Computed values

1. rutile stannic oxide in P4<sub>2</sub>/mnm, tetragonal, -4.5% uniaxial strain along [110]: r2SCAN volume 11.8 Å³/atom; vs expt.: unstrained SnO2 (P42/mnm): volume 11.91 Å³/atom (diffraction)
2. CdGa<sub>4</sub>Sb<sub>4</sub>Se in R3m, rhombohedral: MS0 volume 28.9 Å³/atom
3. Al5PSb4 in R3m: PBEsol volume 27.3 Å³/atom
4. COS in R3m, at 3 GPa: LDA volume 15.4 Å³/atom
5. Sr2PdPtH8 in C2/m: MACE-MPA-0 (machine-learned potential) volume 12.7 Å³/atom
6. Si5CGe4 in I-4m2: r2SCAN+SOC volume 18.7 Å³/atom
7. NaRa<sub>2</sub>O<sub>6</sub>Br in Fm-3m, cubic, -0.5% biaxial strain in the (001) plane: PET-MAD-S 1.6+D3(BJ) (machine-learned potential) volume 13.9 Å³/atom
8. Fr2KInH2F4 in I4/mmm: MS-PBEl volume 21.7 Å³/atom
9. SrYIn<sub>4</sub> in I-4m2, tetragonal: LDA volume 27.7 Å³/atom
10. chalcopyrite ZGP in I-42d, tetragonal, +2.4% biaxial strain in the (001) plane: PBEsol volume 20.1 Å³/atom; vs expt.: unstrained ZnGeP2 (I-42d): volume 20.05 Å³/atom (diffraction)
11. CH<sub>5</sub>NO<sub>2</sub> in Pc, monoclinic, at 3 GPa: PET-MAD-S 1.6+D3(BJ) (machine-learned potential) volume 7.4 Å³/atom
12. Ba<sub>2</sub>ScSbO<sub>6</sub> in Fm-3m, cubic: PBEsol volume 13.7 Å³/atom
13. Na<sub>2</sub>ThCl<sub>6</sub> in P-31m, trigonal: HSE06+D3(BJ) volume 27.4 Å³/atom
14. Sc<sub>2</sub>MnAgC in P4/mmm, tetragonal, +0.5% uniaxial strain along [001]: MACE-MPA-0 (machine-learned potential) volume 15.9 Å³/atom
15. Sr<sub>6</sub>ZrO<sub>8</sub> in Fm-3m, cubic: HSE06 volume 17.4 Å³/atom
16. CdLu<sub>3</sub>N in Pm-3m, cubic: TM volume 20.5 Å³/atom
17. Ni4Al3In5 in P-43m: PBEsol volume 17.6 Å³/atom
18. pyrite-type cadmium peroxide: PBEsol volume 12.4 Å³/atom
19. InTe in Fm-3m, +1.2% biaxial strain in the (111) plane: TM volume 29.3 Å³/atom; vs expt.: unstrained InTe (Fm-3m): volume 29.22 Å³/atom (diffraction)
20. GeSi<sub>3</sub> in Pmmn, orthorhombic: Tersoff (force field) volume 20.6 Å³/atom
21. CdZn3Se4 in P3m1: r2SCAN volume 24.2 Å³/atom
22. MgCd<sub>4</sub>Se<sub>5</sub> in I-4m2, tetragonal: PET-OMAD-S (machine-learned potential) volume 27.7 Å³/atom
23. SrScInSnO<sub>6</sub> in R3, rhombohedral: r2SCAN+D3(BJ)-ATM volume 13.2 Å³/atom
24. LaYRhCu in Amm2: PET-OMat-S (machine-learned potential) volume 22.9 Å³/atom